crystal	space group	case	theory	remark	result	lab value
GaAlP2	R3m	-	PET-MAD-S 1.6+D3(BJ) (machine-learned potential)	-	minimum optical phonon frequency ω_min at the Γ point (imaginary modes negative) 92.95 cm-1	-
O8Si3Ti	P-4m2, No. 115	at 6 GPa	PBEsol	-	calculated minimum direct band gap 4.491 eV	-
B5N8Sb3	P3m1, No. 156	at the lattice parameters of Al3B5N8	r2SCAN+D3(BJ)	-	calculated electronic band gap 0.00 eV	-
LaTiAl2O6	P4/mmm	-	PBE	-	formation energy from the elements -2.75 eV/atom	-
skutterudite As3Co	-	-	MACE-MPA-0 (machine-learned potential)	-	mean atomic volume 17.7 Å³/atom	volume = 17.20 Å³/atom (diffraction)
BiSbSe2Te	C2/m, No. 12	-3% uniaxial deformation along [001]	PET-OMAD-S+D3(BJ) (machine-learned potential)	-	mean atomic volume 27.0 Å³/atom	-
half-Heusler TiCoSb	F-43m	+2.4% uniaxial strain along [110], other dimensions held	r2SCAN	-	calculated minimum direct band gap 1.848 eV	-
B6Ce	Pm-3m, No. 221	-0.5% uniaxial deformation along [111]	PBEsol+D3(BJ)	-	maximum atom-resolved spin moment 0.516 μB; elastic strain energy 0.169 meV atom⁻¹; stress along the uniaxial loading direction (positive for tension) -1.010 GPa	unstrained B6Ce (CaB6 type, Pm-3m): ordered moment = 0.7 μB (for Ce, 1.3 K)
AlEuPd2Zn2	P6/mmm, No. 191	-	PBE+U	-	maximum atom-resolved spin moment 6.730 μB	-
Co2PtNi2	R-3m	-0.8% biaxial strain in the (0001) plane	PBEsol	-	ε_zz (z normal to the (0001) plane) 0.483 %	-
CNTi2V2	C2/m, No. 12	-0.5% (001) biaxial strain	PBEsol	-	mean atomic volume 11.4 Å³/atom	-
MgO5Zn4	R3m, No. 160	-	PBEsol	doubtful: it includes the strain energy of another functional's geometry	formation energy from the elements -1.69 eV/atom	-
F2Ge	Pnma, No. 62	-1.5% (010) biaxial strain	PBE+D3(BJ)	-	longest Ge–X distance (X = first-shell neighbor) 2.000 Å; ε_zz (z normal to the (010) plane) 0.642 %	-
normal spinel Al2MgO4	-	-1.5% (001) biaxial strain	PBEsol+D3	-	mean atomic volume 9.4 Å³/atom	unstrained Al2MgO4 (Fd-3m): volume = 9.42 Å³/atom (diffraction)
N4Ru3Ta	P-3m1, No. 164	-	PET-OMat-S (machine-learned potential)	-	formation energy from the elements 0.25 eV/atom	-
InO3Sc	C2/m, No. 12	-	PBEsol	-	mean atomic volume 12.6 Å³/atom	-